Within DFT-r2SCAN, tetragonal BaMn₂Bi₂ (I4/mmm, no. 139) (at p = 0.5 GPa) is found to have a volume change of -1.302 %. cubic RbLi₂As (Fm3̄m, no. 225) was studied in TASK, where its hole effective mass (harmonic mean over directions) equals 0.391 m_0. Experimentally, As2S3 (P21/c) has a volume of 23.38 Å³/atom (diffraction). Within r²SCAN+D3(BJ)-ATM, orthorhombic As₂S₃ (Pnma, no. 62) is found to have a mean atomic volume of 22 Å³/atom. Within DFT-PBEsol, InGaAl2N4 (R-3m) (-2% uniaxial strain along [0001]) is found to have a lowest optical phonon frequency at Γ (imaginary shown as negative) of 111.1 1/cm, an average κ_L at 300 K of 11.43 W/(m K), an in-plane (⊥ c) lattice thermal conductivity at 300 K of 12.47 W/(m K), a κ_L along the c axis at 300 K of 9.344 W/(m K) and a lattice thermal conductivity (κ_xx + κ_yy + κ_zz)/3 at 300 K with one isotope per element of 11.47 W/(m K). Within TASK, monoclinic MgV₂S₆ (C2/m, no. 12) ((001) in-plane biaxial strain of -1.5%) is found to have a theoretical VBM–CBM gap of 1.1 eV. Within DFT-PBEsol, hexagonal BaGa₂O₄ (P6₃22, no. 182) (remark: without LO-TO splitting) is found to have a highest-frequency Γ mode without LO–TO splitting of 857 1/cm. monoclinic Sc₄InYN₆ (C2/m, no. 12) was studied in PET-OMat-S (machine-learned potential), where its mean atomic volume equals 12 Å³/atom. Within r²SCAN+D3(BJ), monoclinic AsSBr (P2₁/m, no. 11) is found to have a mean atomic volume of 26 Å³/atom. tetragonal BVO₄ (I4₁/amd, no. 141) (in the BTaO₄ lattice) was studied in mBJ, where its theoretical VBM–CBM gap equals 1.5 eV. orthorhombic Al₂In₂PAsSb₂ (Fmm2, no. 42) (ε = +2% along [100], all other strain components zero) was studied in DFT-r2SCAN, where its strain energy E_s equals 3.667 meV per atom and its uniaxial tensile stress (negative in compression) equals 2.061 GPa. Within MACE-MPA-0 (machine-learned potential), HfCrSi2C4 (P3m1) is found to have a mean atomic volume of 12 Å³/atom. tetragonal Mg₂YPt₂ (I4/mmm, no. 139) was studied in DFT (LDA) (remark: without LO-TO splitting), where its highest-frequency Γ mode without LO–TO splitting equals 377 1/cm. PdCoO₂ delafossite (at p = 10 GPa) was studied in DFT-PBEsol, where its mean atomic volume equals 10 Å³/atom. Within DFT-HSE06, orthorhombic Ba₂Bi₃ (Immm, no. 71) (+2% biaxial strain in (001), no Poisson relaxation) is found to have an electronic DOS in a window of about ±0.2 eV centered on the Fermi energy of 0.380 states/eV per atom, a strain energy E_s of 8.678 meV per atom and a ⟨σ_∥⟩ (tension positive) of 1.680 GPa. Within HISS, tetragonal HfRuCuSi₂ (I4̄m2, no. 119) ((001) in-plane biaxial strain of +2.25%) is found to have an electronic DOS in a window of about ±0.2 eV centered on the Fermi energy of 0.500 states/eV per atom, a strain energy E_s of 11.95 meV per atom and a ⟨σ_∥⟩ (tension positive) of 5.646 GPa. rhombohedral Mg₃Cu₃In (R3̄m, no. 166) was studied in PET-OMat-S (machine-learned potential), where its heat of formation equals 0.0 eV per atom.